Task: estimate the EAM (force field) result for Ag7 Pt1 (#12).
Answer: volume 16.5 Å³/atom

Q: What does DD-PBE0 give for Ag2 Se1 Sr1 Te1 (#156) (-3% equibiaxial strain in (10-10))?
A: The theoretical VBM–CBM gap is 1.06 eV.

Task: estimate the MACE-MPA-0 (machine-learned potential) result for ST12 germanium.
Answer: volume 22.0 Å³/atom
Measurements on it find a volume of 20.45 Å³/atom (diffraction).

Task: estimate the AK13 result for ordered In0.25Al0.5Ga0.25P0.75Sb0.25 (#46).
Answer: hole effective mass (harmonic mean over directions) 0.309 m_0

Q: What does B3PW91 give for Al1 Bi1 Ca2 O6 (#87)?
A: The theoretical direct gap Eg,dir is 3.330 eV.

Task: estimate the PBEsol result for Co1 Ge2 Pt2 Ru1 (#187).
Answer: volume 13.7 Å³/atom

Task: estimate the LDA result for Sb2 Se1 Sr4 (#139).
Answer: hole effective mass (harmonic mean over directions) 0.226 m_0

Task: estimate the PBEsol result for SmTi2AlN (P4/mmm).
Answer: volume 16.4 Å³/atom

Task: estimate the PBEsol result for Cl2 Po1 (#225).
Answer: mean density of states in a window of roughly ±0.2 eV centred on EF 1.013 states/eV per atom, mean Fermi speed 4.728 10⁵ m/s and energy relative to the P4/mmm phase 196.6 meV atom⁻¹

Q: What does PET-OMat-S (machine-learned potential) give for Mg1 Si2 Sr1 Zn1 (#119)?
A: The volume is 21.0 Å³/atom.

Task: estimate the PET-OMat-S (machine-learned potential) result for FeCo2 (Cmmm) (remark: not the ground state).
Answer: volume 11.2 Å³/atom

Task: estimate the r2SCAN result for Ca4N2ClI (R-3m).
Answer: E_f -1.63 eV atom⁻¹